With DFT (LDA), we obtain for InGaNAs [R3m, #160] (+2% biaxial strain in the (11-20) plane) a N(E) within ~0.2 eV of EF of 0.333 states/eV per atom and an average in-plane stress (tensile positive) of 2.104 GPa. Calculations on ordered In0.5Ga0.5N [Pmn2_1, #31] (-1% uniaxial strain along [010]) with HSE06@PBE yield a calculated band gap Eg of 1.32 eV. As measured, In0.5Ga0.5N (alloy, wurtzite, P63mc) has a band gap of 1.75 eV (film, 295 K, optical absorption). Calculations on ordered NiGe0.25Si0.75 [R3, #146] (-1% biaxial strain in the (11-20) plane) with RPBE yield a N(E) within ~0.2 eV of EF of 0.373 states/eV per atom, an E_strain of 1.882 meV atom⁻¹ and an average in-plane stress (tensile positive) of -2.370 GPa. With PET-MAD-S 1.6 (machine-learned potential), we obtain for PbGe5 [P2_1, #4] a formation energy of 0.25 eV/atom. With PET-OMAD-S (machine-learned potential), we obtain for Hf4AlN3 [P63/mmc] a bulk modulus B of 186 GPa. Calculations on a 2D slab of TiSnF8 (+2% biaxial strain in its plane) with HSEsol yield a calculated band gap Eg of 6.02 eV. Calculations on La2ScNb [Pmm2, #25] with vdW-DF-cx yield a formation energy of 0.40 eV/atom. Calculations on ordered CuI0.25Cl0.75 [P-43m, #215] with DFT-r2SCAN yield a lowest optical phonon frequency at Γ (imaginary shown as negative) of 43.91 cm⁻¹.